Ta$_2$NbN$_3$ (space group P$\bar{6}$) was studied in revTPSS (remark: doubtful: it includes the strain energy of another functional's geometry), where its formation energy per atom equals -1.2 eV atom⁻¹. NbSe$_2$ (space group P6$_3$/mmc) (pressure: 1 GPa) was studied in PBE+D3(BJ), where its density of states within about 0.2 eV of the Fermi energy equals 0.838 states/eV per atom, its orientationally averaged unscreened plasma frequency equals 3.247 eV, its Drude plasma frequency for light polarized in the basal plane equals 3.578 eV, its c-axis Drude plasma frequency equals 2.455 eV, its (ρλ)_avg over directions equals 14.76 10⁻¹⁶ Ω m² and its resistivity–mean free path product in the basal plane equals 11.84 10⁻¹⁶ Ω m². Experiment gives NbSe2 (P63/mmc) a plasma energy of 2.71 eV (in the basal plane, from the integrated optical conductivity, on a single crystal) and a plasma energy of 1.21 eV (along c, from the integrated optical conductivity, on a single crystal). Experiment gives NbSe2 (P63/mmc) at ambient pressure a plasma energy of 2.71 eV (in the basal plane, conductivity sum rule to 8). Ti$_2$WMoAl$_{12}$ (space group P4/mmm) was studied in GGA-PBEsol, where its unit cell dimension a equals 3.790 Å, its lattice constant c equals 16.82 Å, its mass density equals 4.807 g/cc and its mean distance to the closest neighbouring atom equals 2.680 Å. SnSi$_5$C$_6$ (space group R3) was studied in GGA-PBEsol, where its directional harmonic mean hole mass ⟨1/m$_h$*⟩⁻¹ equals 0.637 mₑ. Within GGA-PBEsol, CoCuSn$_2$ (space group P$\bar{3}$m1) is found to have a density of states within about 0.2 eV of the Fermi energy of 0.633 states/eV per atom and an avg. Fermi velocity v$_F$ of 5.471 10⁵ m/s. Ga3Al2N5 (space group I-4m2) (+1.5% uniaxial strain along [001]) was studied in WC, where its computed E$_g$ equals 2.3 eV. In experiments on Al0.4Ga0.6N (alloy, wurtzite, P63mc), the band gap is 4.22 eV (film, 295 K, optical transmission). Mg$_6$SnZnSe$_8$ (space group C2/m) (biaxial ε$_∥$ = -2%, (001) plane) was studied in MACE-MPA-0 (machine-learned potential), where its mean atomic volume equals 21 Å3/atom. Within GGA-PBEsol, CuPdNiSn (space group F$\bar{4}$3m) (at the lattice parameters of CuPdNiGa) is found to have a computed E$_g$ of 0.0 eV. Within GGA-PBE, Mg$_2$SSe (space group R3m) (pressure: 3 GPa) is found to have a unit cell dimension a of 4.054 Å, a lattice constant c of 19.90 Å, a mass density of 2.807 g/cc, a mean distance to the closest neighbouring atom of 2.455 Å and an average of the 4 shortest interatomic distances from the Mg site of 2.486 Å. Within r²SCAN, AlPO$_4$ (space group I$\bar{4}$) ((001) in-plane biaxial strain of +2%, no out-of-plane cell relaxation) is found to have a static k value of 4. When unstrained AlPO4 (phase not stated) is measured, the static permittivity is 3 (microwave dielectric ceramic). Within r²SCAN+rVV10, IrPt$_7$Si$_8$ (space group Pm) is found to have a density of states within about 0.4 eV of the Fermi energy of 0.221 states/eV per atom. Within PET-MAD-S 1.6 (machine-learned potential), SrCaPI (space group P4/mmm) (remark: without LO-TO splitting) is found to have a highest optical phonon frequency at Γ of 211 cm-1. CdZn$_2$S$_3$ (space group P3m1) (biaxial ε$_∥$ = +1.2%, (0001) plane) was studied in GGA-PBE, where its computed E$_g$ equals 1.4 eV. rock-salt PbTe (space group Fm-3m) was studied in PET-MAD-S 1.6 (machine-learned potential), where its bulk modulus B$_0$ equals 39 GPa. In experiments on it, the bulk modulus is 41.3 GPa (cubic, from elastic constants). Fe5Co3 (space group C2/m) (-1.2% biaxial strain in the (001) plane) was studied in GGA-PBEsol, where its mean atomic volume equals 11 Å3/atom. Within AM05, rock-salt LaSb (space group Fm-3m) (at 2 GPa) is found to have a density of states within about 0.2 eV of the Fermi energy of 0.166 states/eV per atom and an avg. Fermi velocity v$_F$ of 5.110 10⁵ m/s. ScLiZr2O6 (space group I-42m) was studied in optB88-vdW (remark: doubtful: it includes the strain energy of another functional's geometry), where its formation energy per atom equals -3.4 eV atom⁻¹. Within DFT-LDA, a sheet of CoNbS$_4$ (uniaxial Δa/a$_0$ = +1.5%, with a the shortest lattice vector) is found to have a work function of 5.4 eV. Within GGA-PBEsol, Sr$_6$CN$_2$Te (space group P4/mmm) is found to have a mean atomic volume of 25 Å3/atom. HgZnS2 (space group P3m1) (-1% biaxial strain in the (10-10) plane) was studied in PW91, where its computed E$_g$ equals 0.5 eV. Within rSCAN, CoCu (space group P63/mmc) is found to have a net spin moment of 0.9 μB/atom. Within PBE0@PBE, InTeCl (space group P63mc) is found to have a computed direct band gap of 2.116 eV. Sc$_2$Al$_3$BN$_6$ (space group P3m1) (at the lattice parameters of Ga$_2$Al$_3$BN$_6$) was studied in GGA-PBE, where its directional harmonic mean hole mass ⟨1/m$_h$*⟩⁻¹ equals 1.093 mₑ. Bi$_5$AsSe$_4$Te$_5$ (space group P3m1) was studied in r²SCAN+D3(BJ), where its formation energy per atom equals -0.3 eV atom⁻¹. Within PET-OMat-S+D3(BJ) (machine-learned potential), Al$_4$P$_3$As (space group P$\bar{4}$m2) is found to have a mean atomic volume of 21 Å3/atom. CuMnSeTe (space group Cm) was studied in MACE-MPA-0 (machine-learned potential), where its bulk modulus B$_0$ equals 63 GPa. Within rev-vdW-DF2, Ge$_2$SbAlTe$_5$ (space group P3m1) (remark: doubtful: the gap is so narrow that the bands may be crossed or inverted) is found to have a computed direct band gap of 0.543 eV. Within GGA-PBEsol, cubic perovskite BaTiO$_3$ (biaxial ε$_∥$ = +1.2%, (001) plane) is found to have a mean atomic volume of 13 Å3/atom. Experiment gives unstrained BaTiO3 (Pm-3m) a volume of 12.87 Å³/atom (diffraction). Within PET-OMAD-S (machine-learned potential), PtNiTe$_2$ (space group R3m) (biaxial ε$_∥$ = -0.8%, (0001) plane) is found to have a mean atomic volume of 21 Å3/atom. Within GGA-PBEsol, Fe$_2$Co (space group Fmmm) (biaxial ε$_∥$ = +0.75%, (010) plane) is found to have a density of states within about 0.2 eV of the Fermi energy of 0.781 states/eV per atom, an avg. Fermi velocity v$_F$ of 3.582 10⁵ m/s, a spin polarization ratio near the Fermi energy of -31.62 %, a maximum local spin moment of 2.441 Bohr magnetons, a total energy per atom referenced to zero strain of 1.467 meV atom⁻¹ and a direction-averaged in-plane stress σ$_{ip}$ (positive for tension) of 3.052 GPa. Co (space group Fm$\bar{3}$m) was studied in GGA-PBEsol, where its stiffness matrix element C12 equals 193.1 GPa, its stiffness matrix element C44 equals 169.0 GPa and its maximum local spin moment equals 1.732 Bohr magnetons. When it is measured, the C12 is 160 GPa (298 K) and the C44 is 92 GPa (298 K). When Co (cubic close-packed (fcc), nanocrystalline, Fm-3m) is measured, the ordered moment is 1.8 μB (film, 21.6 nm, for Co, 300 K, SQUID magnetometry). BP$_2$N (space group Pmm2) was studied in GGA-PBE, where its lowest ω$_{opt}$(Γ) (< 0 if imaginary) equals 137.1 cm-1.